Q: What does GGA-PBE give for CuAgTi2 in P4mm, No. 99 (biaxially strained by +0.75% in the (001) plane)?
A: The density of states at the Fermi energy is 0.622 states/eV per atom, the average v_F is 3.651 10⁵ m/s, the strain energy is 0.773 meV atom⁻¹ and the average in-plane normal stress (+ tensile, − compressive) is 0.963 GPa.

Q: What does GGA-PBEsol give for SnSiO4 in F-43m, No. 216?
A: The formation energy per atom is -1.99 eV atom⁻¹.

Q: What does PET-MAD-S 1.6+D3(BJ) (machine-learned potential) give for ZnO in F-43m (+1.6% uniaxial strain along [111])?
A: The softest optical mode frequency at q = 0 (negative if unstable) is 391.2 1/cm.

Q: What does PBE+SOC give for delta-hafnium(III) nitride?
A: The formation energy per atom is -1.74 eV atom⁻¹.
Experiment gives it a formation enthalpy of -1.914 eV/atom (NaCl type).

Q: What does r2SCAN+D3(BJ) give for BiAs in P63/mmc (remark: doubtful: it includes the strain energy of another functional's geometry)?
A: The formation energy per atom is 0.10 eV atom⁻¹.

Task: estimate the GGA-PBEsol result for SbCoS3 in P4mm, No. 99 (at a pressure of 7.5 GPa).
Answer: cell parameter a 4.103 Å, c-axis lattice parameter 5.022 Å, calculated density 5.438 g cm⁻³, mean nearest-neighbor separation 2.231 Å, shortest Sb–neighbor distance in the first coordination shell 2.658 Å and distance from antimony to the furthest atom in its first coordination sphere 2.658 Å

Task: estimate the GW (G0W0@PBE) result for HgF2 in Fm-3m (at 10 GPa).
Answer: computed bandgap energy 2.72 eV

Q: What does GFN1-xTB (tight binding) give for titanium(IV) oxide in P42/nmc, No. 137 (at a pressure of 4 GPa) (remark: doubtful: it relaxed to a cell whose proportions differ from the given one's by over 8%)?
A: The electron effective mass is 2.78 m_0.
When TiO2 (anatase, I41/amd) at ambient pressure is measured, the electron mass is 1 m_e (single crystal).

Task: estimate the GGA-PBEsol result for SnTiPb2O6 in P4mm, No. 99 ((110) in-plane biaxial strain of +3.6%, no out-of-plane cell relaxation).
Answer: electron effective mass 0.47 m_0

Q: What does PET-MAD-S 1.6 (machine-learned potential) give for Cd5S3Se2 in R3m (+0.75% uniaxial strain along [0001])?
A: The strain energy is 0.296 meV atom⁻¹ and the uniaxial stress (tension positive) is 0.467 GPa.

Q: What does HSE06@PBE give for AlGaSb2 in P-4m2, No. 115?
A: The computed bandgap energy is 1.04 eV.

Task: estimate the MACE-MPA-0 (machine-learned potential) result for B2AlP2Sb in P3m1, No. 156.
Answer: G_Hill 42.86 GPa, Hill Young's modulus E_H 111.8 GPa, c11 144.0 GPa, c12 64.84 GPa, c13 61.84 GPa and c33 202.0 GPa

Task: estimate the GGA-PBE result for VOTe in Cmmm, No. 65 (using the TaOTe cell parameters).
Answer: density of states N(E) averaged over approximately E_F ± 0.2 eV 0.832 states/eV per atom and electron spin polarization in an energy window around E_F 77.18 %

Task: estimate the GFN1-xTB (tight binding) result for zinc-blende indium mononitride (+1.5% axial strain in the [110] direction).
Answer: strain energy 1.041 meV atom⁻¹ and uniaxial stress (tension positive) 1.289 GPa

Q: What does GGA-PBE give for Nb2Li16N8O in R-3, No. 148 (biaxially strained by +0.75% in the (11-20) plane)?
A: The volume per atom is 9.8 Å³/atom.

Task: estimate the RPBE result for tin(IV) oxide in P3121, No. 152 (at a pressure of 5 GPa).
Answer: computed smallest direct gap 1.508 eV
In the lab, SnO2 (rutile, P42/mnm) at ambient pressure shows a band gap of 3.5 eV.

Task: estimate the GGA-PBEsol result for TaNb2N3 in P-6m2 (+1.5% biaxial strain in the (0001) plane).
Answer: volume per atom 10.9 Å³/atom

Q: What does GGA-PBE give for PbNiCl4 in C2/m (-1.5% biaxial strain in the (100) plane)?
A: The magnetic moment per atom is 0.33 Bohr magnetons per atom.

Q: What does PBE+D3(BJ) give for α-tin(II) oxide in P4/nmm, No. 129 (biaxially strained by +1.5% in the (001) plane)?
A: The softest optical mode frequency at q = 0 (negative if unstable) is 106.4 1/cm.

Task: estimate the HSE result for Al3In3PAs5 in P3m1, No. 156.
Answer: computed smallest direct gap 1.479 eV

Task: estimate the GW (G0W0@PBE) result for SrBaO2 in P4/mmm, No. 123 (at a pressure of 6 GPa).
Answer: computed smallest direct gap 3.339 eV

Q: What does GGA-PBEsol give for an isolated sheet of NbS2I2 (remark: doubtful)?
A: The direction-averaged hole mass m_h (harmonic mean) is 1.642 m_0.

Q: What does GGA-PBEsol give for AuCu3-type Sn3Y in Pm-3m, No. 221?
A: The calculated density is 7.411 g cm⁻³, the mean nearest-neighbor separation is 3.279 Å, the cell parameter a is 4.637 Å and the ⟨d⟩ from the Y site to its 12 NNs is 3.279 Å.
As measured, it has a = 4.667 Å (experimental value quoted from Kawashima et al.).

Q: What does DFT-LDA give for SrBaSbCl in P4/mmm, No. 123 (using the BaSrAsCl cell parameters)?
A: The density of states N(E) averaged over approximately E_F ± 0.2 eV is 0.147 states/eV per atom.

Q: What does GGA-PBE give for CuPt-ordered GaInP2 ((0001) in-plane biaxial strain of +2%, no out-of-plane cell relaxation) (remark: without LO-TO splitting)?
A: The ω_max(Γ) is 325 1/cm.
In the lab, unstrained GaInP2 (alloy, F-43m) shows a highest zone-centre phonon of 372 cm⁻¹ (infrared transmission).

Q: What does HSE06@PBE give for Mg3Zn2Cd3S8 in Pm?
A: The computed bandgap energy is 2.91 eV.

Q: What does GGA-PBE give for AlGaAsSb in R3m, No. 160 ((0001) in-plane biaxial strain of +2%, no out-of-plane cell relaxation)?
A: The softest optical mode frequency at q = 0 (negative if unstable) is 54.05 1/cm.

Task: estimate the PET-OMat-S (machine-learned potential) result for A15 V3As in Pm-3n, No. 223 (biaxially strained by +1.5% in the (110) plane).
Answer: softest optical mode frequency at q = 0 (negative if unstable) 141.2 1/cm

Q: What does r²SCAN give for 2H-CuScO2 in P63/mmc, No. 194?
A: The volume per atom is 12.7 Å³/atom.
As measured, it has a volume of 12.78 Å³/atom (200 K, diffraction).

Task: estimate the AM05 result for C14 Ru2Sc.
Answer: formation energy per atom -0.34 eV atom⁻¹

Q: What does optB88-vdW give for Sb2TeSe in R-3m, No. 166 (remark: doubtful: it relaxed to a cell whose proportions differ from the given one's by over 8%)?
A: The formation energy per atom is 0.00 eV atom⁻¹.

Q: What does PBE0@PBE give for In2BAlN4 in Pm, No. 6?
A: The computed bandgap energy is 2.57 eV.